Y6TeO12 (space group R-3) by DFT (r2SCAN) => electronic contribution to the dielectric constant from r2SCAN 3.86
calcium gallium oxide (Ca3Ga2O6) (space group R-3m) by r2SCAN+rVV10 => calculated E_gap 3.16 eV
GaVO4 (gallium orthovanadate) (space group Cmcm), temperature: 300, mass of: Ga, mass: 52.0 by Boltzmann equation in the hybrid HSE06, with Ga's mass set to 52 => direction-averaged lattice thermal conductivity κ_lat at room temperature from the HSE06 phonon BTE with one element's atomic mass altered 12.02 W/m-K, κ_L along the highest-κ_L direction with one element's mass modified (BTE, HSE06, 300 K) 15.04 W/m-K, phonon thermal conductivity κ_ph in the lowest-κ direction at room temperature, from the Boltzmann equation with the HSE06 hybrid functional and a modified mass for one element 9.73 W/m-K, phonon thermal conductivity anisotropy (highest/lowest direction) at room temperature from the Boltzmann equation in HSE06, with mass substitution on one element 1.55, average isotopically pure lattice thermal conductivity at room temperature (BTE, HSE06, atomic mass of one element changed) 12.07 W/m-K, mean relative phonon linewidth at room temperature (BTE, HSE06, one element's mass changed) 1.74 %
bismuth nickel oxide (Bi2NiO6) (space group P4_2/mnm) by r2SCANh (remark: the magnetic order is undecided) => largest site-resolved magnetic moment 1.68 μB, spontaneous magnetization 0.00 T
gadolinium molybdenum oxide (Gd2MoO6) (space group C2/c) by r2SCAN+U (remark: without scattering by spins) => lattice thermal conductivity along the a axis at room temperature from the Boltzmann transport equation with r2SCAN+U 2.48 W/m-K, κ_lat,b (300 K, BTE, r²SCAN+U) 2.32 W/m-K, phonon thermal conductivity in the c direction at room temperature from the BTE with r2SCAN+U force constants 3.24 W/m-K, largest principal value of the r2SCAN+U BTE lattice thermal conductivity tensor at room temperature 3.29 W/m-K, average κ_L at room temperature without isotope scattering (r2SCAN+U, phonon BTE) 2.71 W/m-K
niobium molybdenum boride (NbMoB) (space group Cmcm) by phonons alone in r2SCAN, at 300 K => electronic mean free path ℓ at room temperature from r²SCAN, with any spin–orbit coupling correction included 10.0 nm, phonon-limited electrical resistivity at room temperature 15.80 uOhm cm
intermetallic MgAuIn (space group F-43m) by the Boltzmann equation for a metal (on r2SCAN's electron-phonon coupling, with PBEsol's spin-orbit correction) => electron mean free path λ (300 K) 16.5 nm, intrinsic (phonon-limited) resistivity ρ_e-ph at room temperature (r²SCAN plus SOC correction, if any) 6.47 uOhm cm, line resistivity at 8 nm linewidth and 300 K (square cross-section, r2SCAN with any spin-orbit coupling correction) 18.1 uOhm cm, electron Drude lifetime τ_D at room temperature from r2SCAN, with spin–orbit correction if any 13.7 fs, ratio of worst-direction to best-direction resistivity in r2SCAN, after any SOC correction 1.00, lowest principal value of ρ_e-ph at room temperature from r2SCAN with any correction for spin-orbit interaction 6.47 uOhm cm
Tl2S5 (dithallium pentasulfide) (space group P2_12_12_1) by r2SCAN+rVV10 => magnetization M 0.00 μB/atom
Al4CO4 (aluminium tetraoxycarbide) (space group Cmc2_1) by DFT (r2SCAN) => κ_ph,a (300 K, r2SCAN BTE) 59.75 W/m-K, b-axis lattice thermal conductivity at room temperature from the Boltzmann transport equation with r2SCAN 37.10 W/m-K, lattice thermal conductivity along the c axis at room temperature (BTE, r2SCAN) 46.35 W/m-K, Λ_50 at room temperature (phonon BTE, r2SCAN) 201.1 nm, isotopically pure average lattice thermal conductivity at room temperature (r2SCAN, BTE) 47.82 W/m-K, 4ph scattering rate Γ_4ph normalised by the total rate for heat-carrying modes at room temperature (BTE with r2SCAN force constants) 3.0 %
InSbSe (space group Pm) by r2SCAN+rVV10 => calculated energy gap of a single layer in vacuum 1.76 eV
KSr8 (space group I4/mmm), (100) surface by DFT (r2SCAN) => E_surf 0.35 J/m2
intermetallic Tm5Pt2 (space group C2/c) by r2SCAN+rVV10 (remark: 4f moments left out) => magnetization M 0.00 μB/atom
sillimanite (Al2SiO5) by DD-RSH-CAM => calculated E_gap 9.55 eV [experimental value: band gap 9.1 eV (single crystal, XPS valence edge plus core-level electron energy loss onset)]
cadmium manganese tin oxide (CdMnSn2O6) (space group R3) by r2SCAN, with HSE06's ε∞ => highest Γ-point phonon frequency including LO–TO splitting 639 cm-1, static birefringence 0.388
mercury zinc oxide (HgZn3O4) (space group Pmn2_1), temperature: 300 by hybrid DFT (HSE06) => largest eigenvalue of the κ_l tensor at room temperature (HSE06 + BTE) 7.17 W/m-K, isotopically pure mean κ_L at room temperature (HSE06, BTE) 6.08 W/m-K, fractional four-phonon scattering rate Γ_4/Γ_tot of heat-carrying phonons at room temperature from the HSE06 Boltzmann transport equation (BTE) 14.7 %, phonon mean-free-path at a normalised accumulated thermal conductivity of 0.5 at room temperature (Peierls–Boltzmann equation, HSE06) 49.1 nm, HSE06 lattice thermal conductivity in the a direction at room temperature from the phonon BTE 5.98 W/m-K, b-axis lattice thermal conductivity at room temperature (HSE06, phonon BTE) 4.55 W/m-K
BaB2S4 (space group Cc) by DFT (r2SCAN) => G-modulus 17 GPa, Young's modulus of elasticity 44 GPa